WMo2VO8 (Cm) by PBE+D3(BJ) => volume 11 Å³/atom
ordered Ni2Ge0.25Si0.75 (Pm), neutral missing Ni atom (V_Ni) (site 2 of 8), pure-element reservoirs, 24-atom supercell by SevenNet-0 (machine-learned potential) => defect formation enthalpy ΔHf 0.9 eV
GaIn2O6Y (R3), neutral missing In atom (V_In) (site 1 of 2), 40 atoms/cell by HSE03 => calculated widest band gap in the vicinity of the Fermi level 1.546 eV, calculated HOMO-LUMO energy gap ΔEHL 1.076 eV, net μ_spin per cell 3 μB, maximum local spin moment 0.628 μB
B2NP (P-4m2), S atom occupying a P lattice site (S_P), with 12.5% sulfur by hybrid DFT (HSE06) (remark: doubtful) => net μ_spin per cell 0.000 μB, maximum local spin moment 0.000 μB
trirutile iron tellurate, (001)-oriented surface, 13.4 Å slab by DFT-PBE (remark: not the ground state) => E_vac − EF 5.4 eV
PbCd2SeTe2 (Cm), neutral Te vacancy (site 4 of 4), 36-atom cell, from the pure elements by DFT-PBEsol => defect formation enthalpy ΔHf 1.9 eV
rhombohedral lanthanum aluminate, (11-20)-oriented surface, 5.4 Å slab by DFT-PBEsol => ionization energy 5.9 eV
ordered Hf0.5Zr0.5S2 (C2/m), two-dimensional (2D) nanosheet, 1-layer by rev-vdW-DF2 => cleaving energy 0.3 J/m^2
AlCu (P-6m2), neutral missing Cu atom (V_Cu), 36 atoms/cell by DFT-PBE => average outward movement of the atoms coordinating the defect site -0.022 angstrom, largest atomic shift in the host crystal 0.081 angstrom
Laves phase Bi2Rb, Cs atom occupying a Rb lattice site (Cs_Rb), sublattice concentration 1/8 by revPBE+D3(BJ) => substitution energy E_sub 0.0 eV
ordered GeS0.2Te0.8 (Cm), (010)-oriented surface, 8.3 Å slab by DFT (LDA) (remark: doubtful: it includes the strain energy of another functional's geometry) => surface energy 0.4 J/m^2
Bi2Ni (C2/m), (001)-oriented surface, 10.9 Å slab by DFT-PBE => E_vac − EF 4.0 eV
bismuth telluroiodide (BiTeI) (P3m1), two-dimensional (2D) nanosheet, 2L by PBEsol+D3(BJ) => calculated electronic band gap 1.2 eV [experiment: bulk BiTeI (trigonal polar layered, P3m1): band gap 0.36 eV (optical spectroscopy)]
CGeSi2 (P3m1), (11-20)-oriented surface, 6.9 Å slab by PBE+D3(BJ) (remark: doubtful: it includes the strain energy of another functional's geometry) => surface energy 0.6 J/m^2
In6Ga2As7N (Pm) by DFT-PBEsol => volume 25 Å³/atom
CaCuP (P63/mmc), Pd substituting for Cu, 1 in 8 by DFT-PBEsol (remark: doubtful: the average over energy may be far from the value at the Fermi level itself, and can even change the other way) => DOS within ~0.4 eV of EF 0.137 states/eV per atom
InN4Sc2Y (I-4m2), neutral missing Sc atom (V_Sc) (site 1 of 2), biaxially strained by -0.75% in the (001) plane, supercell of 40 atoms, pure-element chemical potentials by DFT-PBEsol => defect formation enthalpy ΔHf 8.8 eV
D022-Ga3Ti (I4/mmm), (100)-oriented surface, 3.8 Å slab by DFT (LDA) => DOS within ~0.2 eV of EF 0.850 states/eV per atom
kyanite (Al2O5Si) (P-1), neutral missing Al atom (V_Al) (site 4 of 4), 32 atoms/cell by DFT (r2SCAN) => net μ_spin per cell 3.001 μB, maximum local spin moment 0.601 μB
wurtzite magnesium oxide (P63mc), (11-20)-oriented surface, 6.6 Å slab by DFT (r2SCAN) => nearest-neighbor distance averaged over all atoms 1.916 angstrom, film thickness (nucleus to nucleus) 4.876 angstrom, minimum nearest-neighbour distance 1.896 angstrom
ordered SnTe0.25S0.75 (Pm-3m) by DFT (r2SCAN) => bulk modulus B0 56 GPa
ScAuGe (P63mc) by DFT (r2SCAN) => lattice constant a 4.325 angstrom, unit cell dimension c 6.916 angstrom [experiment: a = 4.308 Å (Guinier powder X-ray diffraction)]
rutile WO2 (P42/mnm), (100) surface, 7.4 Å film by DFT-PBEsol => nearest-neighbor distance averaged over all atoms 1.942 angstrom, film thickness (nucleus to nucleus) 7.591 angstrom, minimum nearest-neighbour distance 1.895 angstrom
CdI2-type germanium diiodide, two-dimensional (2D) nanosheet, 4L by DFT-PBE => ionization energy 5.8 eV